Simulation summary

TiBiFe2O6 (space group R3), uniaxially strained by -2.4% along [0001]
functional: PBE
density of electronic states g(E) within roughly 0.2 eV on either side of the Fermi level: 0.726 states/eV per atom
largest single-site spin moment (m_max): 3.496 μB

B4P3N (space group P-43m)
functional: r2SCAN
remark: without LO-TO splitting
ω_max(Γ): 887 cm-1

RuNiCu (space group Fmm2)
functional: PBE
ΔHf: 0.3 eV atom⁻¹

WC-type niobium(III) nitride
functional: PBEsol
density of electronic states g(E) within roughly 0.2 eV on either side of the Fermi level: 0.118 states/eV per atom
GH: 228.7 GPa
E_VRH: 560.1 GPa
elastic stiffness constant C11: 605.0 GPa
elastic stiffness constant C12: 221.6 GPa
elastic stiffness constant C13: 148.6 GPa
lab value: NbN (hexagonal epsilon-NbN, P63/mmc): shear modulus = 200.5 GPa (ceramic, 300 K, ultrasonic interferometry); NbN (ε, hexagonal, P63/mmc): Young's modulus = 480 GPa

corundum-type In2O3 (space group R-3c)
functional: PW91
remark: doubtful
hole effective mass (harmonic mean over directions): 1.679 m0

rock-salt tantalum(IV) carbide (space group Fm-3m), uniaxially strained by +3% along [001]
functional: r2SCAN
mean atomic volume: 11 Å³ per atom
lab value: unstrained TaC (Fm-3m): volume = 11.04 Å³/atom (diffraction)

KLaRu2S6 (space group P4/mmm)
functional: PBE
ΔHf: -0.7 eV atom⁻¹

Ga6AlP2As5 (space group Cm)
functional: PBE
cell length a: 17.47 Å
unit-cell edge length b: 4.017 Å
length of lattice vector c: 9.824 Å
ρ_calc: 4.579 g/cm³
average distance from each atom to its closest neighbor: 2.435 Å
β (conventional cell): 111.9 deg

MoNb6N7 (space group R-3m)
functional: LAK
mean atomic volume: 11 Å³ per atom

cadmium diiodide, two-dimensional crystal
functional: PBEsol
hole effective mass (harmonic mean over directions): 0.719 m0

fcc iridium
functional: WC
density of electronic states g(E) within roughly 0.2 eV on either side of the Fermi level: 0.912 states/eV per atom
mean magnitude of the group velocity on the Fermi surface: 7.899 10⁵ m/s

In5P2As3 (space group Cm)
functional: GFN1-xTB (tight binding)
GH: 18.42 GPa
E_VRH: 50.00 GPa

AgCrMn3O8 (space group C2/m)
functional: r2SCAN
electron effective mass m*: 1.05 m0

Co2Pt3Si10 (space group I4/mmm)
functional: PBEsol
density of electronic states g(E) within roughly 0.4 eV on either side of the Fermi level: 0.193 states/eV per atom

MoFeIr2B2 (space group Pmn2_1)
functional: LAK
magnetic moment: 0.4 Bohr magnetons per atom

YSc2N3 (space group P-3m1), +1% biaxial strain in the (10-10) plane
functional: PBEsol
length of lattice vector c: 8.054 Å
ρ_calc: 4.934 g/cm³
average distance from each atom to its closest neighbor: 2.285 Å
shortest Y–neighbor distance in the first coordination shell: 2.370 Å
maximum first-shell Y–neighbour separation r_max: 2.381 Å
out-of-plane strain ε⊥ for the (10-10) orientation: -0.502 %